Simulation summary

HSE06@PBE gives a 2D sheet of SnO (stannous oxide) (+3% uniaxial strain along the shortest lattice vector) a calculated smallest direct gap of 4.128 eV.

RPBE gives PtCo7Ge7Si in Cm (-1% biaxial strain in the (010) plane) (remark: doubtful) a density of states within about 0.4 eV of the Fermi level of 0.573 states/eV per atom.

CHGNet 0.3.0 (machine-learned potential) predicts that Te2GeO6 in No. 14 (+1% uniaxial strain parallel to [001]) has a volume of 15.8 Å³ per atom. When unstrained Te2GeO6 (P21/c) is measured, the volume is 14.81 Å³/atom (293 K, diffraction).

HSE03 predicts that a 2D sheet of ZrPtSe4 has a calculated band gap of 0.64 eV.

DFT (r2SCAN) predicts that NbVC in No. 156 (ε_biax = +1.5% in the (11-20) plane) has a calculated band gap of 0.00 eV.

MACE-MPA-0 (machine-learned potential) predicts that Li4CoCuIn2 in No. 160 has a volume of 15.6 Å³ per atom.

DFT (PBEsol) predicts that AlBN2 in No. 156 (ε_biax = -2.4% in the (0001) plane) has a volume of 7.9 Å³ per atom.

DFT (PBE) predicts that WMoS2Se2 in No. 187 has a mean electron effective mass of 0.63 electron masses.

DFT (PBE) predicts that YAgOS in No. 119 (under 2 GPa pressure) has a volume of 17.9 Å³ per atom.

MACE-MPA-0 (machine-learned potential) predicts that CdHgSSe in No. 160 (-1% uniaxial strain parallel to [0001]) has an energy relative to the unstrained cell of 0.541 meV/atom and a uniaxial stress, positive in tension of -0.602 GPa.

RPBE gives CdHgZn2Se4 in No. 156 (ε_biax = -1% in the (11-20) plane) a volume of 28.2 Å³ per atom.

DFT-LDA predicts that CuW3 in No. 225 has a calculated band gap of 0.00 eV.

PET-OMAD-S (machine-learned potential) predicts that AuIn2 in No. 160 (-1.5% uniaxial strain parallel to [0001]) has an energy relative to the unstrained cell of 0.809 meV/atom and a uniaxial stress, positive in tension of -0.662 GPa.

PET-MAD-S 1.6 (machine-learned potential) predicts that ordered Sn1.5Ge1.5N4 in No. 146 (ε_biax = +0.8% in the (0001) plane) has an energy relative to the unstrained cell of 1.487 meV/atom and a mean in-plane stress, positive in tension of 2.293 GPa.

PET-MAD-S 1.6 (machine-learned potential) gives HfZr2Ti2N5 in No. 166 a bulk modulus of 223 GPa.

mBJ predicts that MgZn3S3Se in No. 160 (+1.5% strain along the [1-100] axis, no transverse cell relaxation) has a hole mass (harmonic mean over directions) of 0.591 m_e.